La2Al2TeSe5 (Amm2, #38) by r2SCAN+D4 -> mean atomic volume 24.1 Å³ per atom
K2SrV4O12 (P4/nbm, #125) by r²SCAN -> mean atomic volume 16.7 Å³ per atom [lab value: volume 16.75 Å³/atom (diffraction)]
Cd2ZnGa3As3S3 (Pmm2, #25) by r²SCAN -> mean atomic volume 23.0 Å³ per atom
Mo2MnB2 (P4/mbm, #127) by r²SCAN -> mean atomic volume 10.7 Å³ per atom
SbNOF6 (Pa-3) by r2SCAN+rVV10 -> mean atomic volume 13.4 Å³ per atom
Y3InN2 (P63/mmc) by rev-vdW-DF2 -> mean atomic volume 18.8 Å³ per atom
ReAl2Si (P4_2/mnm, #136) by r²SCAN -> mean atomic volume 17.7 Å³ per atom
Sc3TaC3O (R3m) by r²SCAN -> mean atomic volume 11.8 Å³ per atom
silver aluminum diselenide (AgAlSe2) (P2_13, #198) by r2SCAN+rVV10 -> mean atomic volume 24.4 Å³ per atom [lab value: AgAlSe2 (I-42d): volume 23.83 Å³/atom (diffraction)]
CuBSeS (I2_12_12_1, #24) by r²SCAN -> mean atomic volume 15.4 Å³ per atom
CsGa5Te8 (I-4m2) by r2SCAN+rVV10 -> mean atomic volume 33.1 Å³ per atom
Y5In2O2 (Imma) by r²SCAN -> mean atomic volume 23.7 Å³ per atom
NiV2N3 (P6_3/mcm, #193) by r²SCAN -> mean atomic volume 8.6 Å³ per atom
LaMgIO6 (P-31c, #163) by HSE -> mean atomic volume 13.5 Å³ per atom
Cd2Al2Te5 (C2, #5) by r2SCAN+rVV10 -> mean atomic volume 32.8 Å³ per atom
LaNiSb2 (P4/nmm, #129) by r²SCAN -> mean atomic volume 24.6 Å³ per atom
LiMoO2 (I41/amd) by r2SCAN+U -> mean atomic volume 9.9 Å³ per atom
In4BiTe2 (I4_1/amd, #141) by r2SCAN+rVV10 -> mean atomic volume 32.4 Å³ per atom
β-FeB4O7 by r2SCAN+U -> mean atomic volume 7.7 Å³ per atom
lead selenohypodiphosphate (Pb2P2Se6) (R-3, #148) by r²SCAN -> mean atomic volume 29.4 Å³ per atom
Ho2Ni3Si5 (Ibam, #72) by r²SCAN -> mean atomic volume 14.7 Å³ per atom
Hf9Ti2Sn5O32 (P2, #3) by r²SCAN -> mean atomic volume 11.9 Å³ per atom
neodymium(II) oxide (NdO) (Fm-3m, #225) by r2SCAN+rVV10 -> mean atomic volume 15.7 Å³ per atom
KBa3Hf2Nb2O12 (R-3m, #166) by r2SCAN+rVV10 -> mean atomic volume 13.8 Å³ per atom